Simulation summary

1. ilmenite-type lithium metaarsenate: DFT-PBEsol volume 9.6 Å³ per atom; vs expt.: volume = 9.48 Å³/atom (diffraction)
2. ScGaGeO (R-3m): DFT-r2SCAN density of states within about 0.2 eV of the Fermi level 0.119 states/eV per atom
3. monoclinic ordered In0.5Ga0.5P (Cm), at 1.5 GPa: DFT-PBEsol lattice constant a 6.870 Å, lattice constant b 11.94 Å, lattice constant c 6.857 Å, density 4.619 g/cm³, mean distance to the nearest neighbour 2.384 Å, shortest distance from Ga to its first shell of neighbours 2.321 Å
4. HfTi3N4 (Cmmm), +2% biaxial strain in the (001) plane: DFT-PBEsol density of states within about 0.2 eV of the Fermi level 0.439 states/eV per atom, energy relative to the unstrained cell 13.44 meV/atom, mean in-plane stress, positive in tension 10.83 GPa
5. rhombohedral CuNi2O6Te (R3): DFT-PBE volume 10.8 Å³ per atom
6. cubic zinc tungstate (F-43m): GW (G₀W₀@PBE) theoretical band gap 6.93 eV
7. orthorhombic HfTaZr2Si4 (hafnium tantalum zirconium silicide) (Pmmm): DFT-PBE volume 17.5 Å³ per atom
8. orthorhombic ordered W0.5Mo0.5 (Cmme), +1.6% biaxial strain in the (001) plane, other dimensions held: SevenNet-0 (machine-learned potential) energy relative to the unstrained cell 15.17 meV/atom, mean in-plane stress, positive in tension 8.970 GPa
9. trigonal ordered W0.5Mo0.5N (P3m1), +1% uniaxial strain along [11-20], other dimensions held: RPBE theoretical band gap 0.00 eV
10. tetragonal MnFeCu3Ni3 intermetallic (P-4m2), on the lattice of MnFePd3Ni3: DFT-PBEsol magnetic moment 1.10 μB per atom
11. tetragonal ordered InP0.5As0.5 (P-4m2): PBE+D3(BJ) elastic constant C44 37.35 GPa, Poisson's ratio (Hill average) 0.296, Vickers hardness (empirical estimate) 4.228 GPa, longitudinal speed of sound in a polycrystal 4.330 km/s, transverse speed of sound in a polycrystal 2.329 km/s, elastic Debye temperature 258.1 K
12. orthorhombic CsCoHfO4 (cesium cobalt hafnium oxide) (Imm2): PBE+U formation energy -2.50 eV per atom
13. rhombohedral LaFeO3 (R-3c): CHGNet 0.3.0 (machine-learned potential) volume 12.5 Å³ per atom; vs expt.: LaFeO3 (Pnma): volume = 12.11 Å³/atom (diffraction)
14. wurtzite aluminum antimonide (P63mc), -2.25% biaxial strain in the (10-10) plane: DFT-PBEsol lowest optical phonon at the zone centre (negative if imaginary) 36.54 cm⁻¹
15. monoclinic ordered MgGe0.5Si0.5N2 (P21), +0.5% biaxial strain in the (010) plane: PBE0@PBE theoretical smallest direct gap 5.560 eV
16. tetragonal FeCoNi intermetallic (I4mm): DFT-PBE density of states within about 0.2 eV of the Fermi level 1.133 states/eV per atom, mean Fermi velocity 2.563 10⁵ m/s, spin polarisation near the Fermi level -70.48 %, largest spin moment on one atom 2.614 μB
17. B2 RuAl (Pm-3m), -2% biaxial strain in the (001) plane: r2SCAN+rVV10 density of states within about 0.2 eV of the Fermi level 0.725 states/eV per atom, mean Fermi velocity 5.952 10⁵ m/s
18. Hf2NbMoN4 (P3m1), -1.6% biaxial strain in the (0001) plane: PET-OMat-S (machine-learned potential) energy relative to the unstrained cell 7.117 meV/atom, mean in-plane stress, positive in tension -6.320 GPa
19. InGaNAs (Cm): MACE-MPA-0+D3(BJ) (machine-learned potential) volume 20.0 Å³ per atom
20. monoclinic Co2InSb (cobalt indium antimonide) (P21), -0.75% uniaxial strain along [001]: PET-MAD-S 1.6 (machine-learned potential) energy relative to the unstrained cell 0.293 meV/atom, uniaxial stress, positive in tension -0.814 GPa
21. In4GaP5 (Imm2): DFT-PBE electron effective mass 0.04 electron masses
22. monoclinic Nb3VB4 (niobium vanadium boride) (Pm): DFT-PBE volume 10.9 Å³ per atom
23. orthorhombic F3ISn2 (Cmcm), +0.5% uniaxial strain along [100]: HSE06@PBE theoretical smallest direct gap 3.213 eV
24. MgZn5P (P4/mmm): PET-OMat-S (machine-learned potential) bulk modulus 60 GPa
25. tetragonal magnesium titanate (P4mm): rev-vdW-DF2 formation energy -2.95 eV per atom; vs expt.: MgTiO3 (geikielite, rhombohedral, R-3): formation enthalpy = -1573 kJ/mol, or -3.2601 eV/atom (298 K)
26. Sn2CGe (Pm), at 3 GPa: DFT-r2SCAN (remark: doubtful) density of states within about 0.2 eV of the Fermi level 0.351 states/eV per atom
27. K3Bi2PS6 (P-3m1): HSEsol theoretical band gap 0.48 eV
28. tetragonal strontium aluminum niobate (P4/mmm), +0.75% uniaxial strain along [100]: DFT-PBEsol energy relative to the unstrained cell 0.596 meV/atom, uniaxial stress, positive in tension 2.242 GPa
29. tetragonal silicon disulfide: DFT-PBEsol electron effective mass 0.49 electron masses
30. orthorhombic GeIrPtSi (Pmn21): DFT-PBE density of states within about 0.2 eV of the Fermi level 0.141 states/eV per atom
31. monoclinic AuAg2Cu2In7 intermetallic (P2), -3% biaxial strain in the (001) plane: DFT-r2SCAN density of states within about 0.4 eV of the Fermi level 0.331 states/eV per atom, mean in-plane stress, positive in tension -2.695 GPa
32. orthorhombic HfZr2VN4 (hafnium zirconium vanadium nitride) (Pmm2): DFT-HSE06 magnetic moment 0.27 μB per atom